Simulation summary

| compound | space group | case | functional | remark | result | measured |
|---|---|---|---|---|---|---|
| ordered Ga₀.₆₂₅Al₀.₃₇₅P | Pm | Sn_P (site 1 of 8), 1 out of 16 | HSE06 | doubtful: a missing or small moment may come from starting with too little spin, or none | computed largest spacing between adjacent energy levels near the Fermi level 0.855 eV; net μ_spin per cell 0.000 Bohr magnetons; maximum local spin moment 0.000 Bohr magnetons | - |
| Ga7AlSe8 | P3m1 | neutral Se-on-Ga antisite (site 6 of 7), 48-atom cell | r2SCAN+D3(BJ) | - | computed largest spacing between adjacent energy levels near the Fermi level 0.703 eV; computed E_LUMO − E_HOMO 0.080 eV | - |
| Ba₂F₂BrI | P4mm | neutral Hᵢ, calculated in a cell of 24 atoms | r2SCAN | - | computed largest spacing between adjacent energy levels near the Fermi level 2.348 eV; computed E_LUMO − E_HOMO 2.348 eV | - |
| ordered Sn₁.₅Si₁.₅N₄ | P6̄ | - | HSE06 | - | computed largest spacing between adjacent energy levels near the Fermi level 2.819 eV; computed E_LUMO − E_HOMO 2.819 eV | - |
| ordered In₀.₈Al₀.₂P₀.₄As₀.₆ | Imm2 | - | PBEsol | - | computed largest spacing between adjacent energy levels near the Fermi level 0.320 eV; computed E_LUMO − E_HOMO 0.320 eV | - |
| MgCd₂SeTe₂ | C2 | S_Se, 1 out of 4 | HSE06 | - | computed largest spacing between adjacent energy levels near the Fermi level 1.259 eV; computed E_LUMO − E_HOMO 1.259 eV | - |
| periclase (MgO) | - | Se_Mg, 1 out of 27 | HSE06 | doubtful | computed largest spacing between adjacent energy levels near the Fermi level 2.232 eV | undoped MgO (rock salt, Fm-3m): band gap = 7.7 eV |
| orthorhombic GeS | - | Sb_Ge, 1 out of 16 | r2SCAN | - | computed largest spacing between adjacent energy levels near the Fermi level 0.798 eV; computed E_LUMO − E_HOMO 0.000 eV | undoped GeS (orthorhombic layered, Pnma): band gap = 1.69 eV (80 K, optical absorption) |
| ordered Ga₀.₃₇₅Al₀.₆₂₅As | Pm | - | PBEsol | - | computed largest spacing between adjacent energy levels near the Fermi level 1.233 eV; computed E_LUMO − E_HOMO 1.233 eV | - |
| ZnAs2 | P21/c | Cl substituting for As (site 3 of 4), 1 in 16 | OFR2 | - | computed largest spacing between adjacent energy levels near the Fermi level 0.456 eV; computed E_LUMO − E_HOMO 0.456 eV | undoped ZnAs2 (P21/c): band gap = 0.9 eV (298 K) |
| ordered InCl₀.₂₅I₀.₇₅ | Cmmm | Cd_In (next to 1 Cl and 5 I), 1 out of 16 | r2SCAN | doubtful: the cells may differ in a second way, such as a distortion that only some of them made, so their differences needn't come from the stated change | computed largest spacing between adjacent energy levels near the Fermi level 0.731 eV; computed E_LUMO − E_HOMO 0.465 eV | - |
| AlBrI2 | Cm | - | DD-PBE0 | - | computed largest spacing between adjacent energy levels near the Fermi level 4.455 eV; computed E_LUMO − E_HOMO 4.455 eV | - |
| ZnAl₂Se₃Te | P1 | - | RS-DDH | - | computed largest spacing between adjacent energy levels near the Fermi level 2.931 eV; computed E_LUMO − E_HOMO 2.931 eV | - |
| Cu₂CdSiSSe₃ | Cm | Te_S, 1 out of 4 | B3LYP | - | computed largest spacing between adjacent energy levels near the Fermi level 1.764 eV; computed E_LUMO − E_HOMO 1.764 eV | - |
| MgCdS2 | Pmc21 | neutral Mg-on-Cd antisite, 32-atom cell | HSE06 | - | computed largest spacing between adjacent energy levels near the Fermi level 3.348 eV; computed E_LUMO − E_HOMO 3.348 eV | - |
| Sr₂Bi₂O₅ | P2₁/m | Zn_Bi (site 2 of 2), 1 out of 8 | HSE06 | - | computed largest spacing between adjacent energy levels near the Fermi level 2.088 eV; computed E_LUMO − E_HOMO 1.393 eV; net μ_spin per cell 1 Bohr magnetons; maximum local spin moment 0.442 Bohr magnetons | - |